Computed values

In5Sb3S3 (space group Pmm2, no. 25) was studied in HSE06, where its calculated minimum direct energy gap equals 0.350 eV and its median energy of optical transitions equals 4.047 eV. Within HSE06+D3(BJ), AgC4N3 (space group Ima2, no. 46) (+1.6% isotropic strain within the (010) plane) is found to have a calculated minimum direct energy gap of 4.804 eV. Within r²SCAN, MgCdHg2Se4 (space group I-42m) (+1% biaxial strain in the (110) plane) is found to have a calculated minimum direct energy gap of 0.562 eV. Within HSE06, LuAgOSe (space group P4/nmm) is found to have a calculated minimum direct energy gap of 1.970 eV. Within M08-SO, Rb2CsRhF6 (space group Fm-3m) is found to have a calculated minimum direct energy gap of 8.030 eV. SrCaF4 (space group Cmcm, no. 63) was studied in HSE06, where its calculated minimum direct energy gap equals 7.449 eV. hexachlorobenzene (C6Cl6) was studied in r2SCAN+D4+SOC, where its calculated minimum direct energy gap equals 3.769 eV. TlC4O2F2 (space group P-1) (+1.5% uniaxial strain along [010], other dimensions held) was studied in B3PW91, where its calculated minimum direct energy gap equals 4.488 eV. Within vdW-DF3-opt2, C3H20N4O10 (space group Fmm2) (at 2 GPa) is found to have a calculated minimum direct energy gap of 4.936 eV. BaSrHf2O6 (space group P4/mmm, no. 123) was studied in LDA, where its calculated minimum direct energy gap equals 3.767 eV. Within HSE06, PbTiGeO5 (space group C2/c, no. 15) (at a pressure of 4 GPa) is found to have a calculated minimum direct energy gap of 3.026 eV and a median energy of optical transitions of 7.792 eV. Within HSE06, Rb2PdH6 (space group Fm-3m, no. 225) (+0.5% isotropic strain within the (001) plane) is found to have a calculated minimum direct energy gap of 4.542 eV, an energy relative to the unstrained structure of 0.071 meV atom⁻¹ and an average of the two in-plane principal stresses (tension taken as positive) of 0.130 GPa. Te2SeSO8 (space group Cm, no. 8) (-2.4% [100] uniaxial strain) was studied in DD-r2SCANH, where its calculated minimum direct energy gap equals 5.288 eV. Within HSE06+D3, InSH (space group Pm, no. 6) (+2% [001] uniaxial strain) is found to have a calculated minimum direct energy gap of 2.487 eV, a harmonic average of the effective mass of holes over crystal directions of 2.664 m_e, an energy relative to the unstrained structure of 1.477 meV atom⁻¹ and a uniaxial stress (+ tensile, − compressive) of 1.085 GPa. Within sX-LDA, Sn2GeSe6 (space group P-3m1, no. 164) is found to have a calculated minimum direct energy gap of 0.725 eV. Cu2CdSiSe4 (space group I-42m, no. 121) (cell parameters taken from Cu2CdGeSe4) was studied in PBE0, where its calculated minimum direct energy gap equals 2.056 eV and its median energy of optical transitions equals 6.290 eV. RaPbCl6 (space group R-3, no. 148) (cell parameters taken from RaSnCl6) was studied in HSE06, where its calculated minimum direct energy gap equals 2.802 eV and its harmonic average of the effective mass of holes over crystal directions equals 1.737 m_e. Within LDA, SrPb2N2 (space group P-3m1, no. 164) is found to have a calculated minimum direct energy gap of 0.329 eV. Within r2SCAN50, Ti2Pt2S6TeSe (space group P1, no. 1) is found to have a calculated minimum direct energy gap of 3.167 eV. Within DD-r2SCANH, BaPbHgO2Br2 (space group Cm, no. 8) is found to have a calculated minimum direct energy gap of 4.725 eV. BeZnSe2 (space group Pmc2_1, no. 26) was studied in HSE06, where its calculated minimum direct energy gap equals 3.443 eV and its harmonic average of the effective mass of holes over crystal directions equals 0.431 m_e. Y2Bi4O9 (space group C2/m, no. 12) was studied in HSE06, where its calculated minimum direct energy gap equals 2.008 eV. In2TeSe (space group P-3m1, no. 164) was studied in HSE12s, where its calculated minimum direct energy gap equals 0.949 eV. Within HSE06+D3, C4H10N2O2 (space group Pnma, no. 62) (+0.8% isotropic strain within the (100) plane) is found to have a calculated minimum direct energy gap of 6.153 eV, a harmonic average of the effective mass of holes over crystal directions of 3.425 m_e, an energy relative to the unstrained structure of 0.081 meV atom⁻¹ and an average of the two in-plane principal stresses (tension taken as positive) of 0.383 GPa. Al7NP3As3 (space group R3m) was studied in PBEsol, where its calculated minimum direct energy gap equals 0.173 eV. Within HLE17, MgHgZnTe3 (space group Imm2, no. 44) is found to have a calculated minimum direct energy gap of 1.254 eV. Within HSE06+D3, γ-GaSe is found to have a calculated minimum direct energy gap of 1.891 eV. As measured, it has a band gap of 2.0 eV. Within r2SCAN+D3(BJ), H3PSe4 (space group Cm) is found to have a calculated minimum direct energy gap of 2.270 eV. C2H5N3O3 (space group Cc, no. 9) was studied in r2SCAN+rVV10, where its calculated minimum direct energy gap equals 3.666 eV. Within r²SCAN, La2O3 (space group Pnma) is found to have a calculated minimum direct energy gap of 3.165 eV. Measurements on La2O3 (C-form, Ia-3) find an optical gap of 5.6 eV (film, onset of strong absorption, UV absorption edge). Within HSE06, Rb2SiH5F (space group I4mm, no. 107) is found to have a calculated minimum direct energy gap of 4.229 eV, a G_VRH of 9.27 GPa, a Hill Young's modulus EH of 23.57 GPa, a single-crystal elastic constant C11 of 32.93 GPa, a single-crystal elastic constant C12 of 11.88 GPa and a single-crystal elastic constant C13 of 10.19 GPa. Within SCAN, RbPH (space group P1, no. 1) is found to have a calculated minimum direct energy gap of 2.258 eV.